First-principles data

| crystal | symmetry | case | functional | result | expt. |
|---|---|---|---|---|---|
| AgC2O2 | P21/c | - | r2SCAN+rVV10 | G 12 GPa; Young's modulus (Y) 32 GPa | - |
| Zn3Pd(213) | I4/mmm, No. 139 | - | DFT (r2SCAN) | specific surface energy 1.28 J m⁻² | - |
| Cu2CdSiSe4 | I-42m | - | r2SCAN+rVV10 | G 26 GPa; Young's modulus (Y) 69 GPa | - |
| BaZn(CO3)F2 | P63/m | (10-12) surface | DFT (r2SCAN) | specific surface energy 0.59 J m⁻² | - |
| AlZn2PN4 | I-4, No. 82 | - | hybrid DFT (HSE06) | V/N 10.4 Å^3/atom | - |
| BeCa2N2 | P21/c, No. 14 | - | a fit to the RPA's screening (on r2SCAN's bands) | range-separation parameter μ 1.32 Å⁻¹ | - |
| liberite (lithium beryllium silicate) | - | - | DFT (r2SCAN) | ρ_calc 2.71 g cm⁻³; energy above the lowest-energy combination of other phases -37 meV per atom; energy of cohesion 5.69 eV per atom | density = 2.688 g/cm³ (liberite) |
| Ga2Au3Rb | Pnma, No. 62 | - | DFT (r2SCAN) | bulk modulus B0 67 GPa | - |
| Sr2ZnMoO6 | I4/m | - | hybrid DFT (HSE06) | calculated Eg 3.65 eV | band gap = 2.7 eV (powder, diffuse reflectance) |
| La27Ir17Au | P1 | - | DFT (r2SCAN) | calculated Eg 0.00 eV | - |
| NaB6(211) | Pm-3m, No. 221 | - | DFT (r2SCAN) | specific surface energy 1.65 J m⁻² | - |
| PtGeSe | Pca21, No. 29 | - | hybrid DFT (HSE06) | calculated Eg 0.91 eV | - |